Simulation summary

compound  space group  case  functional  remark  result  observed
orthorhombic Mo<sub>2</sub>O<sub>5</sub>Cl<sub>2</sub>  Cmc2<sub>1</sub>  -  r²SCAN  -  cell volume per atom 18.4 Å3/atom  -
monoclinic Ga<sub>2</sub>Te<sub>5</sub>  P2<sub>1</sub>/c  -  HSE06  -  computed bandgap energy 1.23 eV  Ga2Te5 (I4/m): smallest direct gap 1.36 eV (film, optical absorption corrected for scattering)
cubic Cu<sub>5</sub>Sn  F-43m  -  r²SCAN  -  shear modulus 35 GPa; Young's modulus E 95 GPa  -
CdI2-type GeS<sub>2</sub>  -  carriers: electrons  PBEsol, with HSE06's band energies  -  μ<sub>n</sub> from full matrix elements, maximum over axes 99 cm²/(V s); basal-plane electron mobility (tetragonal, trigonal or hexagonal crystal) 99 cm²/(V s); μ<sub>e</sub> ∥ c in a uniaxial crystal 43 cm²/(V s); electron weighted mobility μ<sub>w</sub> (mobility × DOS mass^(3/2)) 160 cm²/(V s); momentum relaxation time τ<sub>m</sub> of electrons 18 fs; magnitude of the thermoelectric power α for electron doping of 10¹⁸ cm⁻³ within that model 490 uV/K  -
monoclinic K<sub>3</sub>TmO<sub>3</sub>  C2/m  -  HSE06  -  enthalpy of formation -2.00 eV per atom  -
rhombohedral ScV(BO<sub>3</sub>)<sub>2</sub>  R-3  -  r²SCAN  the magnetic order is undecided  net magnetization 0.20 μ_B/atom  -
hexagonal Sc<sub>2</sub>WOs<sub>3</sub>  P6<sub>3</sub>/mmc  -  linear response in r²SCAN  -  r2SCAN electron-phonon coupling strength 0.93  -
cubic PbSiO<sub>3</sub>  Pm-3m  -  r²SCANh  -  enthalpy of formation -1.96 eV per atom  PbSiO3 (P2/c): formation enthalpy -274.97 kcal/mol (298 K, crystalline)
Ba3Al2Sb4  Pnma  -  HSE06  -  enthalpy of formation -0.91 eV per atom  -
monoclinic In<sub>2</sub>Te<sub>3</sub>S<sub>2</sub>  C2/m  -  r²SCAN+rVV10  -  net magnetization 0.00 μ_B/atom  -
SnZnBeGeP₄  I4̄  -  r²SCAN  -  K<sub>0</sub> 82 GPa  -
monoclinic GdB<sub>3</sub>O<sub>6</sub>  Cc  -  r²SCAN  -  ρ 3.41 g/cm^3; cohesive energy (E<sub>coh</sub>) 6.81 eV per atom  -
monoclinic Rb<sub>4</sub>Re<sub>2</sub>O<sub>9</sub>  C2  spin-restricted  r²SCAN0  -  computed bandgap energy 5.11 eV  -
trigonal Ni<sub>3</sub>Pt<sub>3</sub>Rh<sub>4</sub>Ir<sub>2</sub>O<sub>18</sub>  P3  -  r²SCAN+U  -  computed smallest direct band-gap energy E<sub>g</sub>,dir 1.16 eV  -
hexagonal MgTa<sub>2</sub>N<sub>3</sub>  P6<sub>3</sub>/mcm  -  r²SCAN  -  enthalpy of formation -1.40 eV per atom  -
hexagonal Ru<sub>2</sub>Os<sub>4</sub>Ir  P6<sub>3</sub>/mmc  -  r²SCAN  -  net magnetization 0.00 μ_B/atom  -
tetragonal AlAs  P4<sub>2</sub>/mnm  -  r²SCAN+rVV10  -  enthalpy of formation -0.53 eV per atom  AlAs (cubic, F-43m): formation enthalpy -116.3 kJ/mol (298 K)
tetragonal Be<sub>2</sub>SnSiP<sub>4</sub>  I-4  (102) facet  r²SCAN  -  surface energy per unit area 1.11 J/m²  -
cubic Bi<sub>2</sub>SbAs  Fd-3m  -  r²SCAN+rVV10  -  enthalpy of formation 0.04 eV per atom  -
hexagonal WTeSe  P-6m2  carriers: holes  a thermal average over PBEsol's bands (fitted to HSE06's, with spin-orbit coupling)  -  m*<sub>h</sub>,cond (HSE06 bands) 0.601 m_0  -
monoclinic BaAcScZrO<sub>6</sub>  C2/m  -  LDA  without LO-TO splitting  highest Γ-point phonon frequency 772 1/cm  -
Co₇ZnB₄  Amm2  -  r²SCAN+DMFT at 600 K with a fixed double counting  -  resistivity change with the assumed scattering rate scaled by 0.1 47 %  -
orthorhombic Bi<sub>2</sub>GeO<sub>5</sub>  Cmc2<sub>1</sub>  -  HSE06  -  cell volume per atom 14.9 Å3/atom  volume 14.46 Å³/atom (diffraction)
hexagonal YTaB<sub>4</sub>  P6/mmm  -  r²SCAN  -  K<sub>0</sub> 233 GPa  -